formula  space group  functional  atomic volume [Å3/atom]  experimental value
Sb₂O₃ (antimony trioxide)  P4₂/nmc  r²SCAN+rVV10  15.8  Sb2O3 (Fd-3m): volume 17.34 Å³/atom (diffraction)